Computed values

tetragonal Mg$_{6}$Zn$_{2}$BN in P4/mmm; DFT-r2SCAN; N(E) within ~0.2 eV of E$_{F}$ 0.394 states/eV per atom; G$_{VRH}$ 34.08 GPa; Young's modulus (Voigt–Reuss–Hill average) 86.51 GPa; C11 131.2 GPa; C12 23.33 GPa; C13 30.73 GPa
monoclinic SiSeBr$_{2}$ in C2/m, in the SiTeBr$_{2}$ lattice; rVV10; N(E) within ~0.2 eV of E$_{F}$ 0.322 states/eV per atom
tetragonal intermetallic HfWFe$_{2}$ in P4/mmm; LAK; N(E) within ~0.2 eV of E$_{F}$ 0.754 states/eV per atom; average Fermi velocity 3.113 10⁵ m/s; spin polarization around the Fermi energy 15.33 %; largest atomic spin magnetic moment 2.060 μB
monoclinic Bi$_{2}$RuCoO$_{6}$ (bismuth ruthenium cobalt oxide) in C2/m, at p = 3 GPa; DFT-PBEsol (remark: doubtful); N(E) within ~0.2 eV of E$_{F}$ 0.566 states/eV per atom; spin polarization around the Fermi energy -2.83 %; largest atomic spin magnetic moment 0.668 μB
monoclinic PtPdNi$_{2}$Ge$_{4}$ (platinum palladium nickel germanide) in Pm, (001) biaxial strain, ε = +2%; DFT-r2SCAN (remark: doubtful: the average over energy may be far from the value at the Fermi level itself, and can even change the other way); N(E) within ~0.2 eV of E$_{F}$ 0.274 states/eV per atom
monoclinic HfSnSe$_{2}$Te$_{2}$ in Pm, (100) biaxial strain, ε = -1.2%; r²SCAN+D3(BJ); N(E) within ~0.2 eV of E$_{F}$ 0.168 states/eV per atom; E$_{strained}$ − E$_{unstrained}$ 2.994 meV/atom; mean in-plane stress (negative in compression) -1.356 GPa
tetragonal Pb$_{2}$SeS in P$\bar{4}$m2, in the Hg$_{2}$SeS lattice; DFT-r2SCAN; N(E) within ~0.2 eV of E$_{F}$ 0.190 states/eV per atom; average Fermi velocity 4.171 10⁵ m/s
1T-PtSe2 in P-3m1, +1.2% uniaxial strain along [1-100]; DFT (LDA); N(E) within ~0.2 eV of E$_{F}$ 0.252 states/eV per atom; E$_{strained}$ − E$_{unstrained}$ 1.043 meV/atom; axial stress under uniaxial loading (tensile positive) 1.414 GPa
B2 nickel monoaluminide; DFT-PBE; N(E) within ~0.2 eV of E$_{F}$ 0.427 states/eV per atom; average Fermi velocity 7.210 10⁵ m/s; G$_{VRH}$ 71.04 GPa; Young's modulus (Voigt–Reuss–Hill average) 185.8 GPa; C11 204.9 GPa; C12 138.8 GPa; vs experimental value: shear modulus = 70 GPa (single crystal, aggregate average of measured single-crystal constants), Young's modulus = 188 GPa (polycrystal, 298 K), C11 = 199 GPa, C12 = 143 GPa (B2, single crystal, 298 K)
LaMn2Ni3 in P6/mmm; revPBE; N(E) within ~0.2 eV of E$_{F}$ 0.763 states/eV per atom; spin polarization around the Fermi energy -17.65 %; largest atomic spin magnetic moment 3.069 μB
tetragonal BaCaRu$_{2}$O$_{6}$ (barium calcium ruthenium oxide) in I$\bar{4}$2m, in the SrCaRu$_{2}$O$_{6}$ lattice; DFT (LDA); N(E) within ~0.2 eV of E$_{F}$ 0.779 states/eV per atom
AgFeO2 in R-3m, +4.5% uniaxial strain along [1-100], other dimensions held; DFT-PBEsol; N(E) within ~0.2 eV of E$_{F}$ 0.825 states/eV per atom; average Fermi velocity 1.309 10⁵ m/s; spin polarization around the Fermi energy -87.58 %; largest atomic spin magnetic moment 1.053 μB; axial stress under uniaxial loading (tensile positive) 9.354 GPa
monoclinic NaNiSe$_{2}$ (sodium nickel selenide) in C2/c, (001) biaxial strain, ε = +2%; DFT-r2SCAN; N(E) within ~0.2 eV of E$_{F}$ 0.680 states/eV per atom
rhombohedral Ti$_{3}$HfCN$_{3}$ in R3m, (0001) biaxial strain, ε = +1%; optB88-vdW; N(E) within ~0.2 eV of E$_{F}$ 0.364 states/eV per atom; E$_{strained}$ − E$_{unstrained}$ 3.443 meV/atom; mean in-plane stress (negative in compression) 5.373 GPa
tetragonal HfRuNiSi$_{2}$ (hafnium ruthenium nickel silicide) in I$\bar{4}$m2; WC; N(E) within ~0.2 eV of E$_{F}$ 0.451 states/eV per atom
CoP4 in Immm; r²SCAN+rVV10; N(E) within ~0.2 eV of E$_{F}$ 0.466 states/eV per atom
tetragonal intermetallic Fe$_{4}$RhCo$_{3}$ in P4/mmm; DFT-r2SCAN; N(E) within ~0.2 eV of E$_{F}$ 0.459 states/eV per atom; spin polarization around the Fermi energy -41.67 %; largest atomic spin magnetic moment 3.187 μB
Ag3Zn in Pm-3m; AM05; N(E) within ~0.2 eV of E$_{F}$ 0.260 states/eV per atom; average Fermi velocity 12.71 10⁵ m/s
orthorhombic intermetallic FeCoNi$_{2}$ in Pmm2; DFT-PBE; N(E) within ~0.2 eV of E$_{F}$ 0.711 states/eV per atom; spin polarization around the Fermi energy -56.85 %; largest atomic spin magnetic moment 2.753 μB
tetragonal intermetallic AgPb$_{3}$ in I4/mmm, (100) biaxial strain, ε = +1.5%; DFT-r2SCAN; N(E) within ~0.2 eV of E$_{F}$ 0.395 states/eV per atom; average Fermi velocity 10.45 10⁵ m/s
monoclinic intermetallic Co$_{3}$Pd$_{2}$Ni$_{3}$ in Pm, (001) biaxial strain, ε = +2%; DFT-PBEsol; N(E) within ~0.2 eV of E$_{F}$ 1.308 states/eV per atom; spin polarization around the Fermi energy -75.44 %; largest atomic spin magnetic moment 1.912 μB
CuAlPBr, sheet, +0.5% biaxial strain in its plane; DFT (LDA); N(E) within ~0.2 eV of E$_{F}$ 0.585 states/eV per atom; E$_{strained}$ − E$_{unstrained}$ -0.134 meV/atom; average in-plane stress (tensile positive) 0.202 N/m
orthorhombic PtNiGe$_{2}$ (platinum nickel germanide) in Pmc2$_{1}$, +2.4% strain along [010], no Poisson relaxation; PBE+SOC; N(E) within ~0.2 eV of E$_{F}$ 0.305 states/eV per atom
Co3NiSi4 in R3; AM05; N(E) within ~0.2 eV of E$_{F}$ 0.392 states/eV per atom
ε-FeSi-type nickel monosilicide, (001) biaxial strain, ε = +2.4%; DFT-PBEsol; N(E) within ~0.2 eV of E$_{F}$ 0.312 states/eV per atom; E$_{strained}$ − E$_{unstrained}$ 5.654 meV/atom; mean in-plane stress (negative in compression) 3.374 GPa
rhombohedral CoZnTe$_{2}$ (cobalt zinc telluride) in R3m, -3% [1$\bar{1}$00] uniaxial strain; DFT-PBE; N(E) within ~0.2 eV of E$_{F}$ 0.485 states/eV per atom; average Fermi velocity 3.864 10⁵ m/s; spin polarization around the Fermi energy -5.66 %; largest atomic spin magnetic moment 1.693 μB
CrTaN2 in R-3m; LAK; N(E) within ~0.2 eV of E$_{F}$ 0.466 states/eV per atom; average Fermi velocity 5.018 10⁵ m/s; spin polarization around the Fermi energy 20.35 %; largest atomic spin magnetic moment 2.395 μB
orthorhombic In$_{2}$Al$_{2}$AsSb$_{3}$ in Imm2, at p = 1 GPa; DFT-r2SCAN; N(E) within ~0.2 eV of E$_{F}$ 0.444 states/eV per atom
A15 Mo3Pt in Pm-3n, -2.4% uniaxial strain along [111]; DFT-PBE; N(E) within ~0.2 eV of E$_{F}$ 0.987 states/eV per atom
NbHfSr2O6 in P4/mmm; r²SCAN+rVV10; N(E) within ~0.2 eV of E$_{F}$ 0.285 states/eV per atom
L10 iron platinum; RPBE; N(E) within ~0.2 eV of E$_{F}$ 0.664 states/eV per atom; average Fermi velocity 5.092 10⁵ m/s; spin polarization around the Fermi energy -46.08 %; largest atomic spin magnetic moment 2.998 μB; vs experimental value: ordered moment = 2.8 μB (for Fe, by neutron diffraction, on a bulk sample)
MoRh in R-3m, +1% biaxial strain in the (0001) plane; DFT-r2SCAN; N(E) within ~0.2 eV of E$_{F}$ 0.864 states/eV per atom; average Fermi velocity 6.213 10⁵ m/s